Dy2O2Te (I4/mmm): theory against experiment

Lattice constant c
- calculated, PBE: 12.69 Å
- expt.: 12.39 Å (powder X-ray diffraction)
- expt.: 12.403 Å (X-ray diffraction)

Lattice constant a
- calculated, PBE: 3.951 Å
- expt.: 3.921 Å (powder X-ray diffraction)
- expt.: 3.923 Å (X-ray diffraction)

Volume
- calculated, r²SCAN: 19.03 Å³/atom
- calculated, r2SCAN+rVV10: 18.74 Å³/atom
- calculated, PBE: 19.81 Å³/atom
- calculated, HSE06: 19.03 Å³/atom
- calculated, MACE-MPA-0 (machine-learned potential): 19.07 Å³/atom
- calculated, CHGNet 0.3.0 (machine-learned potential): 19.2 Å³/atom
- expt.: 19.09 Å³/atom (diffraction)